With revPBE, we obtain for germanium-I (remark: without LO-TO splitting) a top optical phonon of 268 cm⁻¹. In the lab, Ge (Fd-3m) shows a highest zone-centre phonon of 301 cm⁻¹ (Raman spectroscopy).
Calculations on LaCuOSe (lanthanum copper oxyselenide) (space group P4/nmm) with vdW-DF-cx yield an energy of formation of -2.1 eV per atom.
Calculations on ZnS2 (space group Pa-3) with BEEF-vdW yield an energy of formation of -0.4 eV per atom.
Calculations on GdB6 (gadolinium hexaboride) (space group Pm-3m) with PET-OMat, Reuss's bound at 300 K, on a structure that the potential relaxed and DFT didn't yield a bulk modulus of 155 GPa. When GdB6 (Pm-3m) is measured, the bulk modulus is 190 GPa (single crystal, 298 K, X-ray compression).
With r2SCAN+rVV10, we obtain for 2H-tungsten(IV) selenide (remark: the highest polar mode's) a TO phonon at Γ of 309 cm⁻¹.
Calculations on BaMnF4 (barium manganese tetrafluoride) (space group Cmc21) with rev-vdW-DF2 yield a volume of 16 Å³ per atom. As measured, BaMnF4 (Cmc21) has a volume of 16.13 Å³/atom (296 K, diffraction).
Calculations on Cr (elemental chromium) (space group Im-3m) with HSE06+D3 yield a volume of 13 Å³ per atom. As measured, Cr (Im-3m) has a volume of 11.99 Å³/atom (diffraction).
Calculations on K2Si4O9 (space group P63/m) with r²SCAN yield a volume of 12 Å³ per atom. Measurements on K2Si4O9 (P63/m) find a volume of 12.00 Å³/atom (diffraction).
With B3LYP, we obtain for inverse spinel diiron nickel tetraoxide (space group Imma) (geometry: r2SCAN+U) a calculated band gap of 2.5 eV.
Calculations on Fe2Mo3O8 (space group P63mc) with r2SCANh yield a calculated band gap of 1.2 eV. Measurements on it find a band gap of 1.08 eV (300 K, ellipsometry).
With optB88-vdW, we obtain for GaCl3 (gallium chloride) (space group C2/m) an energy of formation of -1.3 eV per atom. As measured, GaCl3 (C2/m) has a formation enthalpy of -525 kJ/mol (298 K, thermochemical tables).
With r2SCAN+D3, we obtain for LuCo3B2 (space group P6/mmm) (remark: in its own antiferromagnetic order) a net moment of 0.0 μB per atom.
Calculations on CdO (space group Fm-3m) (on the r2SCAN structure) with RPA yield a cohesive energy of 2.99 eV per atom. In experiments on it, the cohesive energy is 147.5 kcal/mol (rock salt).
With SCAN, we obtain for Ca4LaO(BO3)3 (lanthanum calcium oxoborate) (space group Cm) a volume of 13 Å³ per atom. In the lab, it shows a volume of 13.01 Å³/atom (diffraction).
With revPBE, we obtain for PtHg2 (space group P4/mmm) a longitudinal speed of sound of 2.77 km/s, a transverse speed of sound of 1.31 km/s and a Debye temperature of 149 K. When it is measured, the Debye temperature is 167 K (tetragonal, from two-phase Hg63Pt37 sample, Mössbauer recoil-free fraction).
Calculations on FeAl2O4 (space group Fd-3m) with r2SCAN+rVV10 yield a cohesive energy of 6.17 eV per atom.
With r2SCAN0, we obtain for ferrosilite (iron(II) metasilicate) (space group Pbca) a calculated band gap of 4.3 eV.
Calculations on L21 Ru2VSi with HSEsol yield a spin moment of V of 1.03 μB.
With BLYP, we obtain for RbSc(SeO3)2 (space group P63mc) a volume of 19 Å³ per atom. Measurements on it find a volume of 16.57 Å³/atom (298 K, diffraction).
Calculations on neodymium orthoferrite (NdFeO3) with LDA (remark: 4f levels left out) yield a calculated band gap of 0.0 eV. When NdFeO3 (Pnma) is measured, the optical gap is 2.06 eV (orthorhombic).
With HSE06+D3, we obtain for KPb2Cl5 (space group P21/c) (remark: it relaxed far from the starting structure) a bulk modulus of 28 GPa.
With LDA, we obtain for BaEu2ZnO5 (space group Pnma) a lattice constant a of 12.285 Å, a lattice constant b of 5.673 Å and a lattice constant c of 7.057 Å. In the lab, it shows a = 7.179, b = 12.536, c = 5.791 Å (orthorhombic green phase (BaY2CuO5 type), (Pbnm setting, x-ray powder Rietveld refinement, on the paper's own axes).
Calculations on TlInP2Se6 (space group P-1) (geometry: r2SCAN-rVV10) with GLLB-SC yield a calculated least direct gap of 2.65 eV.
Calculations on vysotskite (PdS) (space group P42/m) with HSE yield a calculated least direct gap of 1.10 eV. In the lab, it shows a band gap of 1.6 eV (approximate, n-type).
Calculations on EuIr2Si2 (space group I4/mmm) with r²SCAN yield a volume of 17 Å³ per atom. As measured, it has a volume of 16.78 Å³/atom (diffraction).
Calculations on tetragonal bismuth(III) oxyiodide with SCAN (remark: without LO-TO splitting) yield a top optical phonon of 444 cm⁻¹.
With revPBE+D3, we obtain for D03 triiron silicide a longitudinal speed of sound of 7.03 km/s, a transverse speed of sound of 3.88 km/s and a Debye temperature of 577 K. Experiment gives Fe3Si (Fm-3m) a Debye temperature of 477 K.
With r2SCAN0, we obtain for β-strontium carbodiimide an energy of formation of -1.0 eV per atom. Experimentally, SrCN2 (phase not stated) has a formation enthalpy of -72.5 kcal/mol (298 K).
With HSEsol, we obtain for L12 FeNi3 (space group Pm-3m) an isotropic shear modulus of 107 GPa, an isotropic Young's modulus of 273 GPa, an isotropic Poisson's ratio of 0.274, an elastic constant C11 of 283 GPa, an elastic constant C12 of 160 GPa and an elastic constant C13 of 160 GPa. In experiments on it, the C11 is 250.8 GPa (rectangular parallelepiped resonance) and the C12 is 153.8 GPa (rectangular parallelepiped resonance).
With revPBE, we obtain for marcasite-type ruthenium diantimonide a lattice constant a of 6.047 Å, a lattice constant b of 6.777 Å and a lattice constant c of 3.242 Å. As measured, RuSb2 (Pnnm) has a = 5.951, b = 6.674, c = 3.179 Å (diffraction, on the paper's own axes).
With B3LYP, we obtain for YGG garnet (remark: of the electrons alone, at long wavelengths) a refractive index of 1.91 and a birefringence of 0.000. In experiments on it, the refractive index is 1.931 (at 696.1 nm, minimum deviation).
With GGA-PBEsol, we obtain for CsLiSO4 (lithium caesium sulphate) (space group Pnma) an energy of formation of -2.0 eV per atom.